Calculated properties

[WC] Hg1 S2 (Pa-3): volume per atom = 22 A^3/atom
[DFT-PBE] In1 Se1, 2D slab: average in-plane Young's modulus of the sheet = 47.14 N/m
[PET-OMat-S (machine-learned potential)] As4 C1 Zr4 (I4/mmm), -3.6% biaxial strain in (001), no Poisson relaxation (remark: without LO-TO splitting): maximum zone-center phonon frequency (no LO-TO splitting) = 383 cm⁻¹
[PBE+rVV10L] Pd1 Sn4 (Ccce) (remark: doubtful: it includes the strain energy of another functional's geometry): formation enthalpy = -0.3 eV per atom; vs experiment: formation enthalpy = -135 kJ/mol
[DFT-PBEsol] Mo1 N2 O2 Ti1 (C2/m), under biaxial strain of +0.5% in the (010) plane: distance from oxygen to the furthest atom in its first coordination sphere = 1.933 angstrom, lattice strain Δd/d_0 of the (010) planes = -0.319 %
[DFT-PBE] GeSi2O6 (C222), +2% uniaxial strain along [010]: distance from germanium to the furthest atom in its first coordination sphere = 1.747 angstrom, strain averaged over the two transverse directions = -0.643 %
[DFT-PBEsol] ordered In0.8Ga0.2As0.2Sb0.8 (R-3m), at p = 0.5 GPa: density of states N(E) averaged over approximately E_F ± 0.2 eV = 0.578 states/eV per atom
[DFT-PBEsol] ordered Si0.5Ge2.5N4 (Pm), under biaxial strain of +1.2% in the (001) plane (remark: doubtful): hole conductivity effective mass (directional harmonic mean) = 1.558 m_e, E(ε) − E(0) = 3.481 meV/atom
[DFT-r2SCAN] epsilon-Ti2N (P42/mnm): density of states N(E) averaged over approximately E_F ± 0.2 eV = 0.459 states/eV per atom
[DFT-r2SCAN] Pb2TiNbO6 (P4/mmm): density of states N(E) averaged over approximately E_F ± 0.2 eV = 0.239 states/eV per atom
[DFT-HSE06] NiAs-type CrTe, moments aligned ferromagnetically: theoretical bandgap energy = 0.0 eV; vs experiment: CrTe (B8_1 (NiAs type), P63/mmc): band gap = 0 eV (metallic, no gap)
[PBE0@PBE] Ge3Si13 (Cm), +1% uniaxial strain along [100]: theoretical bandgap energy = 1.6 eV
[PET-OMat-S (machine-learned potential)] ordered PbZr0.5Ti0.5O3 (I4mm), uniaxially strained by -1% along [100]: volume per atom = 14 A^3/atom
[DFT-HSE06] CrMo3O12 (Pm): theoretical direct band gap = 2.607 eV
[DFT-PBE] Fe2 Ga9 Ho3 (C2/m): volume per atom = 17 A^3/atom
[PET-MAD-S 1.6 (machine-learned potential)] ordered PtPdGe0.5Si1.5 (Pm), -2.4% biaxial strain in (001), no Poisson relaxation: E(ε) − E(0) = 20.12 meV/atom, mean in-plane normal stress in the tension-positive convention = -9.301 GPa
[SevenNet-0 (machine-learned potential)] Ge1 O12 Si2 Sn3 (P1): volume per atom = 16 A^3/atom
[SevenNet-0 (machine-learned potential)] Ca2 O5 Te1 (C2/c): volume per atom = 13 A^3/atom
[DFT-r2SCAN] Mo7 N8 Ru1 (P-3m1): density of states N(E) averaged over approximately E_F ± 0.4 eV = 0.463 states/eV per atom
[DFT-PBEsol] Hg1 N2 Ti2 (P4mm), at p = 5 GPa: volume per atom = 15 A^3/atom
[DFT-PBE] Ga2 Mn1 Ru1 (P4/mmm), at p = 6 GPa (remark: doubtful): magnetization M = 0.6 μ_B/atom
[WC] PtAs2O6 (P-31m): frequency of the lowest Γ-point optical mode (negative values denote imaginary frequencies) = 136.2 cm⁻¹
[TPSS] Al1 As1 In2 Sb2 (F222), under biaxial strain of +3% in the (001) plane: volume per atom = 26 A^3/atom
[DFT-PBE] wurtzite GaAs (P63mc), -2% biaxial strain in the (10-10) plane: frequency of the lowest Γ-point optical mode (negative values denote imaginary frequencies) = 50.04 cm⁻¹